Simulation summary

crystal & symmetry & system & experimental value & theory & remark & result \\
\hline
BiSnInPd$_{3}$ & R3, rhombohedral & at the lattice parameters of Au$_{3}$InSnBi & - & LDA & - & mean density of states in a window of roughly ±0.2 eV centred on E$_{F}$ 0.426 states/eV per atom \\
half-Heusler PdTiGe & - & -0.75% (110) biaxial strain & unstrained PdTiGe (P-62m): volume 15.52 Å³/atom (293 K, diffraction) & LDA & - & volume 16.4 Å³/atom \\
CoHfGe$_{2}$ & P4/nmm, tetragonal & - & - & LDA (VWN) & - & mean density of states in a window of roughly ±0.2 eV centred on E$_{F}$ 0.531 states/eV per atom \\
GaAlSrS$_{4}$ & I222, orthorhombic & - & - & HSE06+BSE & - & E$_{b}$^exc of the direct-exciton ground state 0.320 eV; refractive index at λ = 589 nm from the Bethe–Salpeter equation 2.391 \\
AlCo$_{3}$ & Fm$\bar{3}$m, cubic & - & - & WC & - & mean density of states in a window of roughly ±0.2 eV centred on E$_{F}$ 1.186 states/eV per atom; average electron speed at the Fermi level 2.245 10⁵ m/s; spin polarization P close to the Fermi level -65.09 %; max. atomic spin moment m$_{s}$ 1.704 Bohr magnetons \\
In$_{4}$Ag$_{2}$Ti & P4/mmm, tetragonal & - & - & r2SCAN & - & volume 21.2 Å³/atom \\
Y$_{3}$MgN & Pmmm, orthorhombic & - & - & HSE06 & - & mean density of states in a window of roughly ±0.2 eV centred on E$_{F}$ 0.553 states/eV per atom; Hill shear modulus 38.11 GPa; Young's modulus (Voigt–Reuss–Hill average) 94.42 GPa; Poisson's ratio (Voigt–Reuss–Hill average) 0.239; polycrystalline longitudinal elastic wave velocity v$_{l}$ 5.096 km s⁻¹; transverse elastic wave velocity in the polycrystal 2.985 km s⁻¹ \\
Ca$_{2}$Ba$_{2}$IBr$_{7}$ & Cm, monoclinic & - & - & rev-vdW-DF2 & - & formation enthalpy -2.31 eV per atom \\
CdCaCs$_{2}$Sb$_{2}$ & P$\bar{4}$m2, tetragonal & - & - & PBEsol & doubtful & average ε$_{∞}$ 8.607; lattice thermal conductivity at 300 K, averaged over x, y and z 1.104 W m⁻¹ K⁻¹; κ$_{L}$ perpendicular to c at 300 K 1.365 W m⁻¹ K⁻¹; c-axis phonon thermal conductivity κ$_{ph}$ at T = 300 K 0.583 W m⁻¹ K⁻¹; direction-averaged lattice contribution to the thermal conductivity at 300 K with every element isotopically pure 1.108 W m⁻¹ K⁻¹; static refractive index n(0) averaged over directions 2.934 \\
Si$_{3}$C$_{2}$ & Cm, monoclinic & -1.6% (001) biaxial strain & - & PBEsol & - & lowest ω$_{opt}$(Γ) (< 0 if imaginary) 149.3 cm-1 \\
Gd2Si2O7 & C2/m & - & - & PBEsol & - & shortest O nearest-neighbour distance 1.631 Å; longest center-to-vertex distance in the O coordination polyhedron 1.645 Å \\
A15 Mo$_{3}$Si & Pm$\bar{3}$n, cubic & - & - & SevenNet-0 (machine-learned potential) & - & lowest ω$_{opt}$(Γ) (< 0 if imaginary) 135.1 cm-1 \\
PbCdAs$_{2}$ & P$\bar{4}$m2, tetragonal & - & - & PBEsol & - & volume 29.5 Å³/atom \\
Ge3Si & Pmma & +3% biaxial strain in the (010) plane & - & rSCAN & - & volume 23.2 Å³/atom \\
GaAl4As4Sb & I-4m2 & - & - & r2SCAN & - & calculated minimum direct band gap 1.300 eV \\
PtIrCe & Imma, orthorhombic & - & - & HSE06 & - & formation enthalpy -0.99 eV per atom \\